1. Al2PAs in Pm: GFN1-xTB (tight binding) average volume per atom 21.4 Å³/atom
2. hexagonal Na3P in P6_3/mmc, silicon incorporated on the phosphorus sublattice, 1 out of 6: DFT (r2SCAN) total spin magnetic moment of the cell 1 μB, maximum local spin moment 0.181 μB
3. Sn3S3TeSe2, ultrathin sheet: PBE+D3(BJ) (remark: doubtful: it includes the strain energy of another functional's geometry) alloy formation energy referenced to the corresponding SnSSe and SnSTe sheets -1.360 meV per atom
4. In6PSb5 in P-3m1, (10-10) slab, 3.7 Å thick film: DFT (PBEsol) (remark: doubtful) electronic DOS in a window of about ±0.2 eV centered on the Fermi energy 0.610 states/eV per atom
5. SrAg2Ge2 in I4/mmm: AM05 electronic DOS in a window of about ±0.4 eV centered on the Fermi energy 0.320 states/eV per atom
6. In2CS in R3m, neutral indium-site vacancy (4-fold site), 28 atoms per supercell: DFT (PBEsol) (remark: doubtful: the moment doesn't fit the electron count, so bands are partly filled on this k-mesh) total spin magnetic moment of the cell 1.222 μB, maximum local spin moment 0.298 μB
7. Ta2NbN3 in P-62m, tungsten incorporated on the niobium sublattice, 1 out of 6: DFT (PBE) (remark: doubtful: it includes the strain energy of another functional's geometry) substitution energy 2.39 eV
8. rock-salt ZrN in Fm-3m, neutral N interstitial, 32-atom cell, Zr-rich: DFT (r2SCAN) ΔE_f 6.58 eV
9. Sr2TiSnO6 in I4/m, (100) slab, 5.6 Å thick film: PET-OMat-S+D3(BJ) (machine-learned potential) E_surf 1.13 J m-2
10. SnSi2CGe2 in P1, Bi substituting for Sn (next to 2 C and 2 Ge), 1 in 6: LAK electronic DOS in a window of about ±0.4 eV centered on the Fermi energy 0.092 states/eV per atom
11. Zr2TiSnN4Cl4 in Fmm2: r2SCAN+rVV10 average volume per atom 18.9 Å³/atom
12. 6R-TaSe2 in R3m, sheet, 1 layer: PBE+D3(BJ) electronic DOS in a window of about ±0.2 eV centered on the Fermi energy 0.609 states/eV per atom
13. Sr3Hg2 in P4/mbm, neutral strontium-site vacancy (4-fold site), 30-atom cell, Sr-rich growth conditions: DFT (r2SCAN) (remark: doubtful: it includes the strain energy of another functional's geometry) ΔE_f 1.06 eV
14. Al2PSb in P3m1: DFT (PBE) (remark: doubtful: it includes the strain energy of another functional's geometry) heat of formation -0.33 eV atom⁻¹
15. Cu6PtGa in P4/mmm: DFT (PBE) lattice constant a 3.751 angstrom, lattice parameter c 7.308 angstrom
16. Hf3ZrSe8, sheet: DFT (PBEsol) EA 5.07 eV
17. SiGe in P3m1, (11-20) slab, 4.0 Å thick hydrogen-passivated film: r2SCAN+SOC valence band maximum below the vacuum level 5.21 eV
18. Ga2TeSe in P-6m2: PET-OMat-S+D3(BJ) (machine-learned potential) bulk elastic modulus 29 GPa
19. WMoO6 in Pm: DFT (PBE) (remark: doubtful) m_h* (harmonic average over directions) 1.753 mₑ
20. V2RuCoGe2 in Pmn2_1, (100) slab, 3.8 Å thick film: DFT (LDA) electron work function 4.66 eV
21. IrGa3 in P42/mnm: DFT (r2SCAN) (remark: doubtful: it includes the strain energy of another functional's geometry) heat of formation -0.37 eV atom⁻¹; vs measured: formation enthalpy -165 kJ/mol (298 K, direct synthesis calorimetry)
22. NbVN2 in P3m1, (11-20) slab, 9.2 Å thick film: DFT (PBE) (remark: doubtful: it includes the strain energy of another functional's geometry) E_surf 1.51 J m-2
23. SiP in C2/m, ultrathin sheet, 2 monolayers: rVV10 EA 4.13 eV
24. Ta2V3Si in P6_3/mmc: DFT (PBE) average volume per atom 14.8 Å³/atom
25. Na2GeS3 in Cmc21: DFT (r2SCAN) ρ_calc 2.395 g/cm3, mean nearest-neighbour distance 2.389 angstrom, lattice constant a 13.15 angstrom, b lattice parameter 7.730 angstrom, lattice parameter c 5.862 angstrom, Na–neighbour distance averaged over the 4 closest atoms 2.812 angstrom; vs measured: Na2GeS3 (monoclinic, P21/c): density 2.51 g/cm³
26. C15 ZrV2, neutral zirconium-site vacancy, 24 atoms per supercell: LAK electronic DOS in a window of about ±0.4 eV centered on the Fermi energy 1.406 states/eV per atom
27. Au4O3S3 in C2: DFT (LDA) (remark: without LO-TO splitting) ω_max(Γ) 546 1/cm
28. HfZr2Ti2N5 in C2/m, Ta substituting for Zr, 25% Ta: DFT (PBEsol) electronic DOS in a window of about ±0.4 eV centered on the Fermi energy 0.383 states/eV per atom
29. alpha-LiH2N in I-4, neutral lithium-site vacancy (13-fold site), 32 atoms per supercell: DFT (PBEsol) calculated largest spacing between adjacent energy levels near the Fermi level 2.667 eV, calculated gap between the highest occupied and lowest unoccupied levels 0.125 eV
30. BeSiCO in Pmm2: DFT (PBEsol) lattice constant a 2.996 angstrom, b lattice parameter 3.018 angstrom, lattice parameter c 3.941 angstrom
31. BaSrPt2As2 in P-3m1: DFT (PBEsol) (remark: doubtful) electronic DOS in a window of about ±0.4 eV centered on the Fermi energy 0.519 states/eV per atom
32. K4Na4AsPCl2 in Pm: DFT (r2SCAN) (remark: doubtful: it includes the strain energy of another functional's geometry) heat of formation -0.97 eV atom⁻¹